{"compound": "La2O2Se", "space_group": "P-3m1, no. 164", "system": "under uniaxial strain of +2% in the [0001] direction, other dimensions fixed", "method": "LDA", "calculated E_gap [eV]": 2.1}
{"compound": "W2Sn2S3Se5", "space_group": "P3m1", "system": "at 4 GPa", "method": "PBE+D3(BJ)", "calculated E_gap [eV]": 0.0}
{"compound": "La2Li2O10Ti3", "space_group": "I4/mmm, no. 139", "system": "biaxially strained by +1.5% in the (110) plane, cell otherwise fixed", "method": "PBEsol", "calculated E_gap [eV]": 2.1, "measured": "unstrained La2Li2O10Ti3 (I4/mmm): band gap = 3.64 eV (powder)"}
{"compound": "TiTaNbRu3", "space_group": "Amm2", "system": "-3.6% biaxial strain in the (010) plane, other dimensions held", "method": "r2SCAN", "calculated E_gap [eV]": 0.0}
{"compound": "Si", "method": "PBE", "calculated E_gap [eV]": 0.6, "measured": "band gap = 1.12 eV (adamantine, 300 K)"}
{"compound": "CdS", "space_group": "P63mc, no. 186", "method": "MS2", "calculated E_gap [eV]": 1.5, "measured": "CdS (phase not stated): band gap = 2.42 eV (direct, bulk)"}
{"compound": "NaY3S3TeSe", "space_group": "P-6", "method": "HSE06@PBE", "calculated E_gap [eV]": 2.2}
{"compound": "MgO3Zn2", "space_group": "Cm, no. 8", "system": "(010) in-plane biaxial strain of +2%", "method": "HSE06@PBE", "calculated E_gap [eV]": 3.0, "measured": "MgO3Zn2 (alloy, P63mc): band gap = 3.99 eV (film, optical transmission)"}
{"compound": "CuGe2O5Ti", "space_group": "P3m1, no. 156", "system": "in the unit cell of CuGe2SnO5", "method": "rev-vdW-DF2", "calculated E_gap [eV]": 0.0}
{"compound": "Cd2O4SnZn", "space_group": "Pmm2, no. 25", "system": "uniaxial strain ∥ [001]: -0.5%", "method": "HSE06@PBE", "calculated E_gap [eV]": 1.4}
{"compound": "MoN2Nb", "space_group": "I41/amd, no. 141", "method": "r2SCAN", "calculated E_gap [eV]": 0.0}
{"compound": "Hg2O3Te", "space_group": "Pma2, no. 28", "method": "revTPSS", "calculated E_gap [eV]": 2.1}